C14H12CuN2O8S2 (P-1): calculated and measured properties

Volume. Experiment gives 10.02 Å³/atom (100 K, diffraction). Calculations give 9.7 Å³/atom with r2SCAN+rVV10.